Calculated properties

[DFT (r2SCAN)] Hf4 In1 (Immm): volume = 22 Å³/atom
[TPSS] Au2 Pd1 Se1 (Cmcm) (remark: doubtful: it includes the strain energy of another functional's geometry): formation energy = 0.1 eV/atom
[DFT (r2SCAN)] Al4 La1 Sc1 (F-43m), 1 + 1 superlattice: density of states within about 0.4 eV of the Fermi level = 0.567 states/eV per atom, shear modulus (Hill average) = 44.96 GPa, Young's modulus (Hill average) = 113.2 GPa, Poisson's ratio (Hill average) = 0.259, longitudinal speed of sound in a polycrystal = 5.902 km/s, transverse speed of sound in a polycrystal = 3.366 km/s
[DFT (PBEsol)] CoInSn (P4/mbm), 1 + 1 superlattice: elastic Debye temperature = 304.8 K
[mTASK] AlB2-type NbB2 (P6/mmm): density of states within about 0.4 eV of the Fermi level = 0.308 states/eV per atom
[hybrid DFT (HSE06)] Cu1 In1 S1 Se1 (Pmm2), 3 + 3 superlattice: formation energy = -0.6 eV/atom
[TASK] Al4 Pd1 Rh1 (P4/nmm), 2 + 2 superlattice: density of states within about 0.4 eV of the Fermi level = 0.370 states/eV per atom
[DFT (PBEsol)] Ba1 Lu2 O2 (I4/mmm): formation energy = -2.3 eV/atom
[PET-OMAD-S (machine-learned potential)] Cd1 Pd2 W1 (R-3m): bulk modulus = 177 GPa
[HISS] Hf1 Pd1 Si1 (Pnma): calculated band gap = 0.0 eV
[DFT (r2SCAN)] Pt3 Rb2 S2 Se2 (Cmmm), 2 + 2 superlattice: formation energy = -0.8 eV/atom
[GFN1-xTB (tight binding)] 1T-NbS2 (remark: doubtful: it relaxed to a cell whose proportions differ from the given one's by over 8%): calculated band gap = 0.0 eV; vs expt.: NbS2 (P63/mmc): band gap = 0 eV (a metal, no gap)
[BEEF-vdW] Ga2 Y1 (Fd-3m): volume = 20 Å³/atom; vs expt.: Ga2 Y1 (P6/mmm): volume = 21.05 Å³/atom (diffraction)
[OFR2] TaRhCuPt3 (R3m) (remark: doubtful: it includes the strain energy of another functional's geometry): formation energy = -0.2 eV/atom
[DFT (PBEsol)] Bi1 Br2 Sb1 Sr4 (P2/m), 1 + 1 superlattice: formation energy = -1.5 eV/atom
[DFT (PBEsol)] ZrTiGe4 (Amm2): volume = 17 Å³/atom
[DFT (r2SCAN)] Ge1 Ru2 Si1 (R-3m), 4 + 4 superlattice: density = 9.637 g/cm³, mean distance to the nearest neighbour = 2.514 Å, lattice constant a = 4.193 Å, lattice constant c = 41.13 Å, mean distance from Si to its 8 nearest neighbours = 2.541 Å, mean distance from Ge to its 8 nearest neighbours = 2.597 Å
[rVV10+SOC] Pd2 Pt1 Yb1 (P4/mmm): volume = 18 Å³/atom
[DFT (r2SCAN)] Ag1 Cu1 O3 (P2), 2 + 2 superlattice: mean electron effective mass = 1.06 m_e
[PET-OMat-S (machine-learned potential)] MoNi3Cu2Pd2 (Pmm2), 1 + 1 superlattice: shear modulus (Hill average) = 54.51 GPa, Young's modulus (Hill average) = 148.2 GPa, highest zone-centre vibration of the computed cell = 248.7 cm⁻¹, Poisson's ratio (Hill average) = 0.359, longitudinal speed of sound in a polycrystal = 5.009 km/s, transverse speed of sound in a polycrystal = 2.348 km/s
[DFT (PBEsol)] Co4 Fe1 Pt1 (Amm2): formation energy = 0.0 eV/atom
[TM] Ni6 Ta1 V1 (Pmm2), 1 + 1 superlattice: density of states within about 0.4 eV of the Fermi level = 0.767 states/eV per atom
[DFT (r2SCAN)] Cu4 In1 Li1 (F-43m): volume = 14 Å³/atom
[SevenNet-0 (machine-learned potential)] Fe1 Mn1 V4 W2 (Pmm2): formation energy = -0.2 eV/atom